DFT results

Task: estimate the DFT (r2SCAN) result for K3NaO2 (space group Pn-3m) (at 4 GPa).
Answer: mean atomic volume 18.2 Å³/atom

Q: What does DFT (r2SCAN) give for inverse spinel MgGa2O4 (space group Imma) (-0.8% uniaxial strain parallel to [010])?
A: The mean atomic volume is 10.1 Å³/atom.

Q: What does PET-OMAD-S (machine-learned potential) give for SnCdTe2 (space group R-3m) (P = 3 GPa)?
A: The mean atomic volume is 27.2 Å³/atom.

Task: estimate the r²SCAN+rVV10 result for PbTe (space group Fm-3m).
Answer: mean atomic volume 34.2 Å³/atom
Experiment gives it a volume of 33.90 Å³/atom (diffraction).

Task: estimate the DFT (PBE) result for ScNi2 (space group Fd-3m) (-1% biaxial strain in the (001) plane).
Answer: mean atomic volume 13.6 Å³/atom
Measurements on unstrained ScNi2 (Fd-3m) find a volume of 13.72 Å³/atom (diffraction).

Task: estimate the DFT-LDA result for Sc2In3Al3N8 (space group Cmm2).
Answer: mean atomic volume 12.9 Å³/atom

Task: estimate the DFT (PBE) result for BaPbOS (space group R3m).
Answer: mean atomic volume 25.1 Å³/atom

Q: What does PET-OMat-S (machine-learned potential) give for Cs2Sn2Cl3Br3 (space group P-4m2)?
A: The mean atomic volume is 38.6 Å³/atom.